MACE-MPA-0 (machine-learned potential) gives ordered Ta0.5Nb0.5C [P4/mmm] (remark: without LO-TO splitting) a top zone-centre optical mode of 538 1/cm.
GGA-PBEsol predicts that SrBa2Si6 [C2/m] (remark: without LO-TO splitting) has a top zone-centre optical mode of 416 1/cm.
PBE+D3(BJ) predicts that BiSbSe2Te [R3m] (remark: without LO-TO splitting) has a top zone-centre optical mode of 181 1/cm. Experiment gives it a highest zone-centre phonon of 186.6 cm⁻¹ (5 K, polarised Raman scattering).
PET-OMat-S (machine-learned potential) predicts that CdMn2Si [P4/mmm] (remark: without LO-TO splitting) has a top zone-centre optical mode of 330 1/cm.
PET-MAD-S 1.6 (machine-learned potential) predicts that InCuTe2 [P3m1] (remark: without LO-TO splitting) has a top zone-centre optical mode of 195 1/cm.
MACE-MPA-0 (machine-learned potential) predicts that Hf2CuAl3 [Cm] (remark: without LO-TO splitting) has a top zone-centre optical mode of 398 1/cm.
MACE-MPA-0+D3(BJ) (machine-learned potential) gives ordered InSe0.5S0.5 [R3m] (remark: without LO-TO splitting) a top zone-centre optical mode of 275 1/cm.
GGA-PBE gives Ge3C [P3m1] (remark: without LO-TO splitting) a top zone-centre optical mode of 598 1/cm.
rVV10 predicts that WMoO6 [Pm] (remark: without LO-TO splitting) has a top zone-centre optical mode of 1001 1/cm.
PET-MAD-S 1.6 (machine-learned potential) gives ordered PbSe0.2Te0.8 [C2/m] (remark: without LO-TO splitting) a top zone-centre optical mode of 109 1/cm.
MACE-MPA-0 (machine-learned potential) predicts that ordered FeGe0.5Si0.5 [P21] (remark: without LO-TO splitting) has a top zone-centre optical mode of 347 1/cm.
PET-OMAD-S (machine-learned potential) gives Zr2GaSb [Amm2] (remark: without LO-TO splitting) a top zone-centre optical mode of 223 1/cm.
PET-OMAD-S (machine-learned potential) predicts that AlLiS2 [R3m] (remark: without LO-TO splitting) has a top zone-centre optical mode of 560 1/cm.
GGA-PBE predicts that IrRhNiAl3 [P4mm] (remark: without LO-TO splitting) has a top zone-centre optical mode of 397 1/cm.
GGA-PBEsol gives Sn8AuPd [C222] (remark: without LO-TO splitting) a top zone-centre optical mode of 161 1/cm.
MACE-MPA-0+D3(BJ) (machine-learned potential) predicts that Pb2SnSi3Ge6 [P31m] (remark: without LO-TO splitting) has a top zone-centre optical mode of 318 1/cm.
PET-OMat-S (machine-learned potential) gives ordered K0.5Na0.5I [R-3m] (remark: without LO-TO splitting) a top zone-centre optical mode of 141 1/cm.
MACE-MPA-0 (machine-learned potential) predicts that NbTiO4 [P-421m] (remark: without LO-TO splitting) has a top zone-centre optical mode of 581 1/cm.
SevenNet-l3i5 (machine-learned potential) predicts that Ni3Pd2 [I4/mmm] (remark: doubtful: it relaxed to a cell whose proportions differ from the given one's by over 8%; without LO-TO splitting) has a top zone-centre optical mode of 286 1/cm.
PET-MAD-S 1.6+D3(BJ) (machine-learned potential) predicts that Zn2PBr [P3m1] (remark: without LO-TO splitting) has a top zone-centre optical mode of 372 1/cm.
MACE-MPA-0+D3(BJ) (machine-learned potential) gives Al3N2P [Imm2] (remark: without LO-TO splitting) a top zone-centre optical mode of 623 1/cm.
PET-OMat-S (machine-learned potential) gives TiMoN [P3m1] (remark: without LO-TO splitting) a top zone-centre optical mode of 577 1/cm.
MACE-MPA-0 (machine-learned potential) predicts that ordered GeS0.2Te0.8 [Cm] (remark: without LO-TO splitting) has a top zone-centre optical mode of 223 1/cm.
PET-MAD-S 1.6 (machine-learned potential) gives Hf3S4 [C2/m] (remark: without LO-TO splitting) a top zone-centre optical mode of 371 1/cm.